Simulation summary

When GaBP2 (P3m1) is calculated with PET-OMAD-S (machine-learned potential) (remark: without LO-TO splitting), the highest phonon wavenumber at q = 0 (without LO–TO splitting) is 699 cm⁻¹.
When Cu3TaS4 (I-42m) is calculated with PET-MAD-S 1.6 (machine-learned potential), the C44 is 26.13 GPa, the polycrystalline Poisson's ratio ν (Hill average) is 0.387, the vL (polycrystal) is 4.432 km/s, the polycrystalline shear wave velocity is 1.900 km/s and the θD^el is 241.1 K.
We ran DFT (LDA) on body-centered cubic rubidium (under biaxial strain of +0.8% in the (001) plane) and found that its DOS within ~0.2 eV of EF is 0.890 states/eV per atom and its mean magnitude of the group velocity on the Fermi surface is 7.019 10⁵ m/s.
When rock-salt SrO (Fm-3m) (at 3 GPa) is calculated with DFT-PBEsol (remark: without LO-TO splitting), the highest phonon wavenumber at q = 0 (without LO–TO splitting) is 224 cm⁻¹. Measurements on SrO (Fm-3m) at ambient pressure find a highest zone-centre phonon of 224 cm⁻¹.